DFT (r2SCAN) gives ordered In0.4Al0.6N [R-3m] a theoretical band gap of 2.92 eV.
DFT (PBEsol) gives W3Ta2Ti [P2/m] a theoretical band gap of 0.00 eV.
HSE06@PBE gives HfSi7C8 [Pm] a theoretical band gap of 2.72 eV.
BLYP gives CrY2CaO6 [R-3] a theoretical band gap of 0.00 eV.
HSE06@PBE predicts that ordered AgTa0.5Nb0.5O3 [R3] has a theoretical band gap of 3.99 eV.
r2SCAN+D4 gives LiCH3Se3 [Pna21] a theoretical band gap of 2.24 eV.
hybrid DFT (HSE06) gives ordered Sr0.5Ba0.5HfO3 [P4/mmm] a theoretical band gap of 5.11 eV.
optB86b-vdW gives Rb2AgMnF6 [Fm-3m] (+1.6% uniaxial strain along [111]) a theoretical band gap of 0.00 eV.
DFT (PBEsol) gives Hf3SiO8 [Immm] (+0.8% uniaxial strain along [010]) a theoretical band gap of 2.77 eV.
HSE06@PBE gives BeTeO4 [I-4] (+3.6% shear strain between [100] and [001]) a theoretical band gap of 4.70 eV.
DFT (PBEsol) gives ordered In0.25Al0.5Ga0.25As0.75Sb0.25 [P1] (P1 order with 54% unlike pairs) (remark: doubtful: it relaxed to a cell whose proportions differ from the given one's by over 8%) a theoretical band gap of 0.50 eV.
r2SCAN+rVV10 gives ordered PtGe0.5Si0.5 [Pmm2] a theoretical band gap of 0.00 eV.
PBE0@PBE gives GeSiO4 [F-43m] a theoretical band gap of 6.78 eV.
MS2 predicts that 2H-WSe2 [P63/mmc] has a theoretical band gap of 1.07 eV. In experiments on WSe2 (P63/mmc), the band gap is 1.2 eV (layer-type).
GW (G0W0 from PBE) gives PbTiO3 (lead titanate) [R3m] (on the lattice of BaTiO3) a theoretical band gap of 4.20 eV.
HSE06@PBE predicts that Pt2BaS3 [P41212] (-0.8% biaxial strain in the (001) plane) has a theoretical band gap of 1.96 eV.
DFT (PBEsol) predicts that α-pentatantalum trisilicide (started as Fmmm) has a theoretical band gap of 0.00 eV. In the lab, it shows a band gap of 0 eV (metallic, no gap).
hybrid DFT (HSE06) predicts that Mg6PAs3 [R-3m] has a theoretical band gap of 1.33 eV.
LAK gives half-Heusler TiCoSb [F-43m] (-2.4% uniaxial strain along [110]) a theoretical band gap of 1.14 eV.
PBE0 gives AlN (aluminum nitride) [F-43m] a theoretical band gap of 5.29 eV. Experimentally, AlN (F-43m) has a band gap of 5.34 eV (zinc blende, indirect).
GW (G0W0 from PBE) gives rock-salt silver chloride [Fm-3m] (started as rocksalt) a theoretical band gap of 2.18 eV. In the lab, it shows a band gap of 3.25 eV.
r2SCAN0 predicts that Ti2AlKO6 [Amm2] (on the lattice of KAlZr2O6) has a theoretical band gap of 5.50 eV.
PBE+D3(BJ) predicts that HfGe2TiO8 [Pmm2] (+3% uniaxial strain along [010], other dimensions held) has a theoretical band gap of 1.92 eV.
DFT (PBE) gives SnBi2CaO6 [R-3] (-0.75% biaxial strain in the (0001) plane) a theoretical band gap of 2.78 eV.